Computed values

PET-MAD-S 1.6 (machine-learned potential) predicts that tantalum niobium molybdenum silicide (TaNbMoSi6) (P2) (remark: without LO-TO splitting) has a highest phonon wavenumber at q = 0 (without LO–TO splitting) of 410 1/cm.
PET-MAD-S 1.6 (machine-learned potential) gives orthorhombic In$_{6}$P$_{5}$As (#21) (-2.4% (001) biaxial strain) a volume per atom of 25.6 Å3/atom.
DFT-r2SCAN predicts that orthorhombic NaYVO$_{4}$ (#57) has a magnetization M of 0.00 μB/atom.
r²SCAN+SOC gives HgBe3S2Se2 (Pmm2) (+2% biaxial strain in the (010) plane) a calculated direct gap E$_{g}$,dir of 1.859 eV.
DFT-PBE predicts that hexagonal TaSiC$_{2}$ (#186) (+3% axial strain in the [1$\bar{1}$00] direction) has a density of states N(E) averaged over approximately E$_{F}$ ± 0.2 eV of 0.359 states/eV per atom, an elastic strain energy of 10.91 meV per atom and an axial stress under uniaxial loading (tensile positive) of 9.380 GPa.
PET-OMat-S (machine-learned potential) predicts that tetragonal ordered HgSe$_{0.8}$Te$_{0.2}$ (#119) has a bulk modulus of 39 GPa.
DFT-r2SCAN gives AuSn2In2 (C222) a formation energy from the elements of -0.08 eV/atom.
DFT-PBEsol predicts that Li2YTe2F (Cmmm) has a conduction-band effective mass of 0.32 m0.
PBE+U predicts that BaEu2WO6 (R-3) has a largest local spin magnetic moment μ$_{spin}$ of 6.720 Bohr magnetons.
DFT-PBE gives rhombohedral NiZnSe$_{2}$ (#166) (-0.8% (0001) biaxial strain) a volume per atom of 17.3 Å3/atom.
PET-MAD-S 1.6+D3(BJ) (machine-learned potential) gives orthorhombic AlPS$_{4}$ (aluminum thiophosphate) (#16) a volume per atom of 25.4 Å3/atom. Experimentally, it has a volume of 23.99 Å³/atom (diffraction).
WC gives cubic Na$_{3}$Au (#225) a density of states N(E) averaged over approximately E$_{F}$ ± 0.2 eV of 0.286 states/eV per atom and an average Fermi velocity of 8.009 10⁵ m/s.
r²SCAN+rVV10 gives 1T-tin diselenide (#164) (-1% (0001) biaxial strain) an elastic strain energy of 2.375 meV per atom and an average in-plane stress (σ$_{xx}$ + σ$_{yy}$)/2 (tensile > 0) of -1.379 GPa.
DFT-r2SCAN gives beta-tridymite silica (-1.6% (10$\bar{1}$0) biaxial strain) a calculated band gap E$_{g}$ of 6.02 eV. Experimentally, unstrained SiO2 (amorphous, fused silica) has a band gap of 8.9 eV.
DFT (LDA) gives cubic CdAu$_{2}$Sn (#216) (lattice parameters set to CdZn$_{2}$Sn values) (remark: doubtful) a density of states N(E) averaged over approximately E$_{F}$ ± 0.2 eV of 0.358 states/eV per atom.
GFN1-xTB (tight binding) gives monoclinic W$_{2}$Mo$_{2}$S$_{5}$Se$_{3}$ (#8) (under +4.5% shear between [001] and [010]) a conduction-band effective mass of 0.88 m0.